DFT results

formula; space group; system; functional; remark; result; lab value
Zr2TiOs3; P-3m1; -; DFT (PBEsol); -; volume 16 Å³/atom; -
Na2LiInBr2Cl4; P1; -1.6% uniaxial strain along [100]; DFT (r2SCAN); -; volume 26 Å³/atom; -
ordered TaGe0.75Sn0.25; Pm; -; WC; -; density of states within about 0.2 eV of the Fermi level 0.561 states/eV per atom; -
Pt2Pd2Mg; Immm; on the lattice of Pt2Pd2Zn; PET-OMat-S (machine-learned potential); without LO-TO splitting; top optical phonon 290 cm-1; -
ordered RuGa0.5Al0.5; P4/mmm; on the lattice of Co2GaAl; DFT (r2SCAN); -; "density of states within about 0.2 eV of the Fermi level 0.629 states/eV per atom; mean Fermi velocity 5.512 10⁵ m/s; Drude plasma energy (mean over directions) 8.436 eV; Drude plasma energy (in the basal plane) 8.474 eV; Drude plasma energy (along c) 8.359 eV; resistivity times mean free path, ρλ (mean over directions) 5.409 10⁻¹⁶ Ω m²"; -
Ti6Ga2C; P4/mmm; -; PET-MAD-S 1.6 (machine-learned potential); -; "elastic constant C44 57.85 GPa; Poisson's ratio (Hill average) 0.311; longitudinal speed of sound in a polycrystal 6.005 km/s; transverse speed of sound in a polycrystal 3.142 km/s; elastic Debye temperature 423.6 K"; -
wurtzite ZnS; P63mc; -; PET-OMAD-S (machine-learned potential); -; "mean lattice thermal conductivity at 300 K 40.98 W/(m K); lattice thermal conductivity across the c axis at 300 K 40.93 W/(m K); lattice thermal conductivity along the c axis at 300 K 41.05 W/(m K); mean lattice thermal conductivity at 300 K with a single isotope of each element 46.54 W/(m K)"; "ZnS (F-43m): thermal conductivity = 27 W/(m K) (300 K); ZnS (cubic, F-43m): thermal conductivity = 27 W/(m K) (single crystal, undoped); ZnS (wurtzite, P63mc): thermal conductivity = 27 W/(m K) (in the basal plane)"
YInS3; R3c; -; DFT (PBEsol); -; "shear modulus (Hill average) 20.22 GPa; Young's modulus (Hill average) 55.61 GPa; elastic constant C11 112.4 GPa; elastic constant C12 72.64 GPa; elastic constant C13 55.08 GPa; elastic constant C33 89.75 GPa"; -